First-principles data

## ordered PbHf0.5Ti0.5O3 (space group P4/mmm)
GGA-PBEsol results
volume per atom: 13 Å3/atom

## Pd2Ni2AuIn5 (space group Pm), +2% biaxial strain in the (001) plane
PET-MAD-S 1.6 (machine-learned potential) results
energy difference ΔE with respect to the unstrained lattice: 6.141 meV per atom
mean biaxial stress (tension positive): 2.571 GPa

## β-Ge3N4 (space group P63/m)
GGA-PBE results
calculated density: 5.105 g/cm^3
average nearest-neighbor distance: 1.854 Å
a-axis lattice constant: 8.128 Å
unit cell dimension c: 3.114 Å
d_min(Ge–any atom): 1.852 Å
experiment: a = 8.032 Å (powder diffraction); Ge3N4 (rhombohedral, R-3): density 5.25 g/cm³ (pycnometry)

## ScAl2BN4 (space group P3m1), on the lattice of GaAl2BN4
GGA-PBE results
electron effective mass: 0.76 m₀

## ordered Ga1.5Al0.5O3 (space group R3), +1% biaxial strain in the (0001) plane
SCAN results
theoretical band-gap energy: 3.4 eV
experiment: Ga1.5Al0.5O3 (alloy, monoclinic beta, C2/m): band gap 5.15 eV (film, XPS energy loss onset)

## W2MoSi6 (space group C2/m)
GGA-PBEsol results
lowest zone-center optical phonon frequency (negative if imaginary): 129.4 cm-1

## Si3Ge2Sn (space group P3m1)
LDA results
remark: doubtful
GH: 18.40 GPa
aggregate Young's modulus Y (VRH): 50.93 GPa
c11: 98.61 GPa
c12: 80.47 GPa
c13: 33.66 GPa
c33: 166.5 GPa

## ZrCd2 (space group I4/mmm), on the lattice of ZrAg2
GGA-PBEsol results
N(E) within ~0.2 eV of EF: 1.152 states/eV per atom
Fermi velocity averaged over the Fermi surface: 3.053 10⁵ m/s

## Ca2LaRuO6 (space group R-3)
SevenNet-l3i5 (machine-learned potential) results
GH: 52.21 GPa
aggregate Young's modulus Y (VRH): 136.3 GPa
c11: 216.0 GPa
c12: 100.1 GPa
c13: 67.95 GPa
c33: 166.6 GPa

## ordered Rb0.5Li0.5F (space group C2/c), +2.4% uniaxial strain along [100], other dimensions held
GGA-PBEsol results
remark: doubtful
hole conductivity effective mass (directional harmonic mean): 5.528 m₀

## SiS2 (space group C2)
GGA-PBEsol results
hole conductivity effective mass (directional harmonic mean): 1.480 m₀

## Bi3Sb3Se2STe6, sheet
HSE06 results
remark: doubtful
E_vac − E_VBM: 6.2 eV

## TiSiO4 (space group Cmmm)
LDA results
hole conductivity effective mass (directional harmonic mean): 1.786 m₀

## HfSeS (space group P-3m1), -4.5% biaxial strain in the (0001) plane, other dimensions held
PET-OMat-S+D3(BJ) (machine-learned potential) results
energy difference ΔE with respect to the unstrained lattice: 47.26 meV per atom
mean biaxial stress (tension positive): -8.017 GPa

## Sn3Ge2SiN8 (space group Pm)
GGA-PBEsol results
electron effective mass: 0.20 m₀

## Ga3PAsSb (space group Imm2)
rev-vdW-DF2 results
volume per atom: 25 Å3/atom

## ordered W0.5Mo0.5S1.75Se0.25 (space group P3m1), -1% biaxial strain in the (0001) plane
HSE06@PBE results
theoretical band-gap energy: 1.2 eV

## rutile SnO2
GGA-PBE results
electron effective mass: 0.17 m₀
experiment: electron mass 0.3 m_e (density-of-states)

## InB7N8 (space group Cmm2), at 2 GPa
r2SCAN+rVV10 results
theoretical band-gap energy: 2.8 eV

## SnSe, sheet
GGA-PBEsol results
a-axis lattice constant: 4.231 Å
length of lattice vector b: 4.238 Å
average nearest-neighbor distance: 2.684 Å
out-of-plane distance between the outermost atoms: 2.708 Å

## RbBr (space group Pm-3m), +2% biaxial strain in the (001) plane
GW (G0W0@PBE) results
theoretical min. direct gap: 6.807 eV
experiment: unstrained RbBr (rocksalt, Fm-3m): band gap 7.4 eV

## P (space group Cmce), +0.8% biaxial strain in the (010) plane
PBE+D4 results
remark: without LO-TO splitting
ω_max(Γ): 457 cm-1
experiment: unstrained P (orthorhombic A17 black phosphorus, Cmce): highest zone-centre phonon 467 cm⁻¹ (Raman)

## zinc-blende GaN (space group F-43m)
GGA-PBE results
average high-frequency dielectric constant: 5.870
direction-averaged n(0): 2.423
ne − no: 0.000
experiment: electronic permittivity 5.3 (zincblende, 300 K), refractive index 2.3 (zinc blende, infrared)

## Fe2CoPt (space group Cmmm)
GGA-PBEsol results
remark: doubtful
spin polarization near the Fermi level: -56.24 %

## GaB5P6 (space group Cm)
MACE-MPA-0 (machine-learned potential) results
remark: without LO-TO splitting
ω_max(Γ): 570 cm-1

## famatinite (Cu3SbS4), -3% biaxial strain in the (100) plane
LDA results
theoretical band-gap energy: 0.0 eV
experiment: unstrained Cu3SbS4 (famatinite, I-42m): band gap 0.74 eV (298 K)

## Pb2SbPO6 (space group Fm-3m)
GGA-PBE results
hole conductivity effective mass (directional harmonic mean): 2.100 m₀

## Ba3HfTiO7 (space group I4mm), on the lattice of Sr3HfTiO7
PBE0 results
theoretical band-gap energy: 4.1 eV

## NiAs-type NbS (space group P63/mmc)
r²SCAN results
calculated density: 6.523 g/cm^3
average nearest-neighbor distance: 2.573 Å
a-axis lattice constant: 3.205 Å
unit cell dimension c: 7.152 Å
d_min(Nb–any atom): 2.573 Å
experiment: a = 3.32, c = 6.46 Å (NiAs type, with excess S, X-ray powder diffraction)

## L12 TaCo3 (space group Pm-3m)
optB88-vdW results
volume per atom: 12 Å3/atom
experiment: volume 12.36 Å³/atom (diffraction)

## ZrSnS2Se2, sheet, -1% uniaxial strain along a shortest lattice vector
HSE03 results
remark: doubtful: so small a gap may close between the k-points
theoretical band-gap energy: 0.1 eV

## β-LiAl
PBEsol+D3(BJ) results
volume per atom: 15 Å3/atom